According to DFT-r2SCAN, rhombohedral TaSrN<sub>2</sub> (space group R-3m) has a cell volume per atom of 13.2 A^3/atom.
According to r²SCAN+rVV10, triclinic Sn<sub>8</sub>Te<sub>3</sub>S<sub>12</sub>Cl<sub>8</sub> (space group P1) (non-spin-polarized) has a cell volume per atom of 28.7 A^3/atom.
At the DFT-r2SCAN level, rhombohedral ordered Ta<sub>0.5</sub>Nb<sub>0.5</sub>C (space group R-3m) shows a cell volume per atom of 11.2 A^3/atom.
At the DFT-r2SCAN level, Fe3Pd2 (space group I4/mmm) shows a cell volume per atom of 13.4 A^3/atom.
According to DFT-r2SCAN, trigonal In<sub>2</sub>MgSe<sub>3</sub> (space group P3m1) has a cell volume per atom of 29.4 A^3/atom.
According to DFT-r2SCAN, rhombohedral Sn<sub>2</sub>SrP<sub>2</sub> (space group R-3m) has a cell volume per atom of 26.2 A^3/atom.
According to DFT-r2SCAN, trigonal Sn<sub>3</sub>In<sub>14</sub>Mg<sub>3</sub>Y<sub>4</sub>N<sub>24</sub> (space group P3) has a cell volume per atom of 15.0 A^3/atom.
At the DFT-r2SCAN level, hexagonal CuLa<sub>2</sub>Ge<sub>3</sub> (space group P-6m2) shows a cell volume per atom of 22.9 A^3/atom.
According to DFT-PBEsol, tetragonal In<sub>3</sub>Mg<sub>4</sub>H<sub>2</sub> (space group I4/mmm) has a cell volume per atom of 17.8 A^3/atom.
According to HSEsol, orthorhombic AgSr₃HBrF₃ (space group Imm2) has a cell volume per atom of 20.3 A^3/atom.
At the r²SCAN+U level, shcherbinaite (vanadium(V) oxide) shows a cell volume per atom of 12.8 A^3/atom. As measured, it has a volume of 12.91 Å³/atom (diffraction).
According to DFT-r2SCAN, trigonal Sc<sub>2</sub>HOS (space group P3m1) has a cell volume per atom of 13.2 A^3/atom.
According to r²SCAN+rVV10, tetragonal W<sub>3</sub>Ta<sub>2</sub>GeSi<sub>9</sub> (space group I4mm) has a cell volume per atom of 13.9 A^3/atom.
At the DFT-PBEsol level, Cs2Ag3 (space group P-3m1) shows a cell volume per atom of 43.2 A^3/atom.
According to r²SCAN+rVV10, orthorhombic Ru<sub>3</sub>Ti<sub>3</sub>AsP<sub>2</sub> (space group Pnma) has a cell volume per atom of 14.0 A^3/atom.
At the DFT-r2SCAN level, tetragonal Al<sub>2</sub>Pd<sub>2</sub>Ba (space group I4/mmm) shows a cell volume per atom of 22.7 A^3/atom.
At the r²SCAN+rVV10 level, trigonal SnInYTe<sub>3</sub> (space group P3m1) shows a cell volume per atom of 33.0 A^3/atom.
At the DFT-r2SCAN level, Zn2Al2SnAs4Se (space group I-4m2) shows a cell volume per atom of 24.0 A^3/atom.
According to r²SCAN+rVV10, triclinic AlGaIn₂SiTe₄ (space group P1) has a cell volume per atom of 31.2 A^3/atom.
According to DFT-r2SCAN, orthorhombic Ti<sub>3</sub>Al<sub>2</sub>MgO<sub>10</sub> (space group Amm2) has a cell volume per atom of 10.8 A^3/atom.
At the DFT-r2SCAN level, monoclinic GaLuCs<sub>2</sub>O<sub>4</sub> (space group Cc) shows a cell volume per atom of 21.3 A^3/atom.
At the r²SCAN+rVV10 level, Ir4TeSe5 (space group P21212) shows a cell volume per atom of 18.9 A^3/atom.
At the DFT-r2SCAN level, tetragonal LaBaO<sub>2</sub> (space group I4<sub>1</sub>/amd) shows a cell volume per atom of 18.9 A^3/atom.
According to r²SCAN+D4, cubic gallium monochloride (GaCl) (space group Fm-3m) has a cell volume per atom of 27.4 A^3/atom.
At the r²SCAN+rVV10 level, orthorhombic ZnHgCuBr<sub>5</sub> (space group C222) shows a cell volume per atom of 28.2 A^3/atom.
At the optB86b-vdW level, tetragonal MoHf<sub>2</sub>Te<sub>2</sub> (space group I4/mmm) shows a cell volume per atom of 23.1 A^3/atom.
According to PBE0, Ba2Te7O16 (space group C2) has a cell volume per atom of 17.7 A^3/atom.
According to r²SCAN+rVV10, tetragonal zinc selenate (ZnSeO<sub>4</sub>) (space group I-4) has a cell volume per atom of 15.9 A^3/atom.
According to r²SCAN+U, beta-FeB<sub>4</sub>O<sub>7</sub> has a cell volume per atom of 7.7 A^3/atom.
At the DFT-r2SCAN level, monoclinic Ga<sub>4</sub>NaSiP<sub>3</sub> (space group Cm) shows a cell volume per atom of 20.1 A^3/atom.
At the DFT-r2SCAN level, orthorhombic VS<sub>3</sub> (space group Pnnm) shows a cell volume per atom of 18.9 A^3/atom.
According to r²SCAN+rVV10, orthorhombic PdSr<sub>3</sub>O<sub>4</sub> (space group Pnma) has a cell volume per atom of 15.5 A^3/atom.